First-principles data

In the lab, In0.5Ga0.5N (alloy, wurtzite, P63mc) shows a band gap of 1.75 eV (film, 295 K, optical absorption).
Q: What does PBE give for ordered In0.5Ga0.5N (P3m1) (-1.2% [1-100] uniaxial strain) (remark: doubtful: the gap is so narrow that the bands may be crossed or inverted)?
A: The calculated Eg (direct) is 0.090 eV.

Q: What does PBE give for Al3Ni3Zr2Y (Imm2) (biaxially strained by -1.2% in the (001) plane)?
A: The volume is 16.5 Å³ per atom.

Task: estimate the LDA result for Al4CoRh (P4/mmm).
Answer: DOS within ~0.2 eV of EF 0.426 states/eV per atom

Task: estimate the PBE result for YScN2 (C2/m) (remark: without LO-TO splitting).
Answer: top zone-centre optical mode 596 cm⁻¹

Q: What does r²SCAN give for HfTiO4 (P-4m2) (at 3 GPa) (remark: doubtful)?
A: The hole conductivity effective mass (directional harmonic mean) is 1.201 mₑ.

Q: What does PET-OMat-S (machine-learned potential) give for Ga3ScO6 (Cm)?
A: The volume is 11.1 Å³ per atom.

Task: estimate the LDA result for MoP (P63/mmc) (started as NiAs type).
Answer: DOS within ~0.4 eV of EF 0.416 states/eV per atom

Task: estimate the PBEsol result for MoHfN2 (P-6m2).
Answer: DOS within ~0.2 eV of EF 0.617 states/eV per atom and average Fermi velocity 2.836 10⁵ m/s

Q: What does PBE give for ordered GeS0.5Se0.5 (Pmm2)?
A: The mass density is 4.770 g/cm3, the mean nearest-neighbour (NN) spacing is 2.582 Å, the cell length a is 3.862 Å, the length of lattice vector b is 5.589 Å, the lattice parameter c is 4.133 Å and the average Ge-site bond length (6 nearest neighbors) is 2.832 Å.

Q: What does PBE give for Al8C3N4 (R-3m)?
A: The DOS within ~0.4 eV of EF is 0.094 states/eV per atom.

Task: estimate the PBE result for MgCd (P3m1).
Answer: cell length a 3.225 Å, lattice parameter c 14.86 Å, mass density 5.091 g/cm3, mean nearest-neighbour (NN) spacing 3.072 Å, shortest center-to-vertex distance in the Mg coordination polyhedron 3.067 Å and maximum first-shell bond length around magnesium 3.225 Å

Q: What does PBEsol give for Sn2CoPdAg4 (Pm)?
A: The magnetization M is 0.14 μ_B/atom.

In the lab, unstrained CuAl (C2/m) shows a volume of 14.03 Å³/atom (diffraction).
Q: What does PBE give for CuAl (Pmmn) (biaxially strained by +1.2% in the (010) plane)?
A: The volume is 13.9 Å³ per atom.

Task: estimate the PBE result for SnAuCu (I4/mmm) (biaxially strained by -1.5% in the (110) plane).
Answer: (110) out-of-plane strain 1.880 %

Q: What does PBEsol give for FeMoB2 (Pmc2_1)?
A: The DOS within ~0.2 eV of EF is 0.631 states/eV per atom, the spin polarization near the Fermi level is -39.27 % and the largest local magnetic moment (spin contribution) is 1.384 Bohr magnetons.

Experiment gives unstrained Ru3LaSi2 (P63/m) a volume of 16.55 Å³/atom (diffraction).
Task: estimate the PBEsol result for Ru3LaSi2 (P6/mmm) (biaxially strained by +2% in the (10-10) plane).
Answer: volume 16.7 Å³ per atom

Q: What does PBE give for In2FeRu (P4/mmm) (at 6 GPa)?
A: The DOS within ~0.2 eV of EF is 1.128 states/eV per atom, the average Fermi velocity is 2.642 10⁵ m/s, the spin polarization near the Fermi level is -71.15 % and the largest local magnetic moment (spin contribution) is 2.026 Bohr magnetons.

Q: What does rVV10 give for a sheet of Nb2InScS4Se4 (remark: doubtful)?
A: The vacuum work function is 5.63 eV.

Experimentally, unstrained HgCu2I4 (I-42m) has a volume of 32.45 Å³/atom (diffraction).
Task: estimate the PBEsol result for tetragonal HgCu2I4 (biaxially strained by +2.4% in the (100) plane).
Answer: volume 32.4 Å³ per atom

Q: What does GLLB-SC give for SiO2 (Ama2) (biaxially strained by -1% in the (100) plane) (remark: doubtful)?
A: The hole conductivity effective mass (directional harmonic mean) is 4.974 mₑ.

Q: What does PBEsol give for ReMoO6 (P4mm)?
A: The volume is 13.5 Å³ per atom.

Q: What does r²SCAN give for ordered KTa0.5Nb0.5O3 (Fm-3m)?
A: The volume is 12.7 Å³ per atom.

Task: estimate the PBEsol result for ordered AgGa0.5Al0.5S2 (I-4) (biaxially strained by +2.4% in the (001) plane).
Answer: (001) out-of-plane strain -3.588 %

Q: What does rigid-ion Morse (force field) give for SnSi2O6 (C2) (biaxially strained by +0.8% in the (001) plane)?
A: The ΔE vs. the undeformed cell is 0.329 meV/atom and the mean in-plane stress σ∥ (positive = tensile) is 0.452 GPa.

Task: estimate the r²SCAN result for ordered Co2Hf0.5Zr0.5Si2 (P4/mmm) (+2.4% [110] uniaxial strain).
Answer: DOS within ~0.2 eV of EF 0.514 states/eV per atom, ΔE vs. the undeformed cell 7.215 meV/atom and uniaxial stress (+ tensile, − compressive) 7.060 GPa

Q: What does PBEsol give for AlRuLa2O6 (P4/mmm) (at 12 GPa)?
A: The cell length a is 3.792 Å, the lattice parameter c is 7.565 Å, the mass density is 7.659 g/cm3, the mean nearest-neighbour (NN) spacing is 2.024 Å, the shortest center-to-vertex distance in the Al coordination polyhedron is 1.810 Å and the maximum first-shell bond length around aluminum is 1.896 Å.

Task: estimate the MACE-MPA-0 (machine-learned potential) result for ordered CuIn0.75Ga0.25O2 (P2/m) (at 12 GPa).
Answer: volume 12.5 Å³ per atom

When unstrained VRh3 (Pm-3m) is measured, the volume is 13.55 Å³/atom (diffraction).
Q: What does PBEsol give for VRh3 (Pm-3m) (+1.6% uniaxial strain along [001])?
A: The volume is 13.4 Å³ per atom.

Task: estimate the PBE result for BaSnRu2O6 (P4/mmm) (remark: doubtful).
Answer: DOS within ~0.2 eV of EF 0.543 states/eV per atom

Task: estimate the PET-OMAD-S (machine-learned potential) result for ordered Hg0.4Zn0.6S0.8Se0.2 (Imm2) (+1.5% shear, axes [100] and [010]).
Answer: ΔE vs. the undeformed cell 0.250 meV/atom and shear stress 0.229 GPa

Q: What does r²SCAN give for GaAlAs2 (P3m1)?
A: The calculated Eg (direct) is 1.436 eV.

In the lab, unstrained BN (P63/mmc) shows a volume of 9.04 Å³/atom (diffraction).
Q: What does LDA give for h-BN (P6_3/mmc) (biaxially strained by -3% in the (0001) plane)?
A: The volume is 8.0 Å³ per atom.